First-principles data

Crystal; Symmetry; System; observed; Method; Remark; Result
Y19ZrIn12; C2, #5; -; -; GGA-PBEsol; -; N(E) within ~0.4 eV of EF 0.982 states/eV per atom
Mg4Ta3TiN8; R-3m, #166; neutral Ti-on-Mg antisite (Ti_Mg) (site 1 of 2), 32-atom host supercell; -; r²SCAN; -; N(E) within ~0.4 eV of EF 0.292 states/eV per atom
Ti3CuAl2; P2/m, #10; Ni dopant on a Cu site (Ni_Cu), 1 in every 4 substituted; -; HSE; -; N(E) within ~0.4 eV of EF 0.643 states/eV per atom
Hf5Mo5Ge6; P321, #150; -; -; LDA; -; N(E) within ~0.4 eV of EF 0.691 states/eV per atom
Cs8S2TeSe; C2/m; -; -; WC; -; calculated band gap Eg 1.83 eV
SrCuZn3; Cmcm, #63; (1 0 0) facet, 12.0 Å slab; -; r²SCAN+D3(BJ); -; N(E) within ~0.2 eV of EF 0.601 states/eV per atom
CaAl2Po4; I422, #97; -; -; HSE; -; calculated band gap Eg 1.34 eV
SrZnBiSb; C2/m, #12; neutral vacant Sr site (Va_Sr), 32-atom host supercell; -; r²SCAN; -; "average outward displacement of the defect's nearest neighbors -0.040 Å; largest displacement of a host atom 0.215 Å"
MgGa; P-6m2; -; -; HSE; -; "N(E) within ~0.2 eV of EF 0.328 states/eV per atom; average band velocity magnitude at EF 13.27 10⁵ m/s"
Mg5STe2Se2; Cm; -; -; GGA-PBEsol; -; average volume per atom 28.0 Å³/atom
Mo3VS3Te5; P1, #1; neutral S self-interstitial (S_i), 24-atom host supercell; -; rVV10; doubtful: the cells may differ in a second way, such as a distortion that only some of them made, so their differences needn't come from the stated change; N(E) within ~0.4 eV of EF 0.367 states/eV per atom
orthorhombic CaSnO3; -; Bi dopant on a Sn site (Bi_Sn), 1 in every 8 substituted; -; HSE; -; "a 5.720 Å; cell length b 7.945 Å; c 5.541 Å; mean distance between the dopant and its 6 nearest neighbours 2.182 Å; change in average atomic volume 2.115 %"
MgPd2Cu; -; (110)-oriented film, ~11 Å thick; -; GGA-PBEsol; -; N(E) within ~0.2 eV of EF 0.267 states/eV per atom
K2MgSnTe4; I-42m, #121; -; -; SevenNet-l3i5 (machine-learned potential); -; average volume per atom 35.6 Å³/atom
AgNCO; P21/m, #11; -; -; r²SCANh; -; "calculated widest band gap in the vicinity of the Fermi level 4.161 eV; calculated energy separation between the highest filled and lowest empty states 4.161 eV"
Rh4Co5; I4/mmm, #139; (1 1 0) facet, 10.8 Å slab; -; HISS; -; "N(E) within ~0.2 eV of EF 0.250 states/eV per atom; spin polarization ratio near the Fermi energy -35.31 %; maximum local spin moment 2.402 μB"
CsTiSeS2; P-1, #2; (1 1 0) facet, 13.7 Å slab; -; GGA-PBEsol; -; CBM depth below vacuum 3.66 eV
ZrMoN2; Pnma; -; -; LDA; -; N(E) within ~0.4 eV of EF 0.321 states/eV per atom
LiScSi2O6; C2/c; N substituting for O (4-fold site), 1 in 24; -; r²SCAN+D3(BJ)-ATM; -; "calculated widest band gap in the vicinity of the Fermi level 3.233 eV; calculated energy separation between the highest filled and lowest empty states 1.727 eV"
KMnSbI6; P312, #149; (11-20) facet, 3.8 Å slab; -; HISS; doubtful: a label or description may not fit the structure that was computed; calculated band gap Eg 2.48 eV
Fe4Pt5Ni; P4/mmm, #123; -; -; r²SCAN; -; lowest q = 0 optical phonon frequency ν_opt (minus sign if imaginary) 43.20 1/cm
Hf2Nb2S5Te3; Pm, #6; Bi dopant on a Te site (Bi_Te) (site 3 of 3), 1 in every 6 substituted; -; r²SCAN+D3(BJ); -; "a 6.211 Å; cell length b 3.572 Å; c 13.17 Å; mean distance between the dopant and its 3 nearest neighbours 2.970 Å; change in average atomic volume -0.020 %"
Ga2S2Te; I41md, #109; I dopant on a Te site (I_Te), 1 in every 6 substituted; -; BEEF-vdW; doubtful: it includes the strain energy of another functional's geometry; ΔE_sub 0.86 eV
FeGe2; I4/mcm; Li substituting for Ge, 1 in 16; -; GGA-PBEsol; -; "N(E) within ~0.4 eV of EF 0.527 states/eV per atom; spin polarization ratio near the Fermi energy -25.87 %; total magnetic moment per cell 9.177 μB; maximum local spin moment 1.330 μB"
K2NbCl2Br4; C2/m, #12; -; -; PBEsol+DMFT; -; calculated band gap Eg 0.00 eV
AgCd2GaO4; I-42m, #121; N dopant on an O site (N_O), 1 in every 16 substituted; -; r²SCAN; -; "a 5.154 Å; c 8.905 Å; average distance from the dopant site to its nearest neighbor 1.881 Å; change in average atomic volume -0.210 %"
CePdSb; P63/mmc, #194; (11-20) facet, 9.1 Å slab; -; PET-OMat-S (machine-learned potential); -; surface energy γ 0.85 J m-2
Pd3AuSn; C2/c, #15; -; -; r²SCAN; -; N(E) within ~0.2 eV of EF 0.393 states/eV per atom
Fe5Co2Pd2Ni; P4/mmm, #123; -; -; HSE; -; "N(E) within ~0.4 eV of EF 0.404 states/eV per atom; spin polarization ratio near the Fermi energy -45.29 %; maximum local spin moment 3.579 μB"
Tl2Hg3Se4; C2/c; P substituting for Se (site 1 of 2), 1 in 16; undoped Tl2Hg3Se4 (C2/c): optical gap = 1.57 eV (at an unstated temperature); HSE; -; "calculated widest band gap in the vicinity of the Fermi level 1.609 eV; calculated energy separation between the highest filled and lowest empty states 0.000 eV"
Sn2Ge13Si; Cm, #8; neutral Ge self-interstitial (Ge_i), 32-atom host supercell; -; r²SCAN; -; largest displacement of a host atom 1.579 Å
Y6In2O; Fm-3m; neutral In vacancy, 36-atom cell; -; LDA; -; N(E) within ~0.4 eV of EF 0.964 states/eV per atom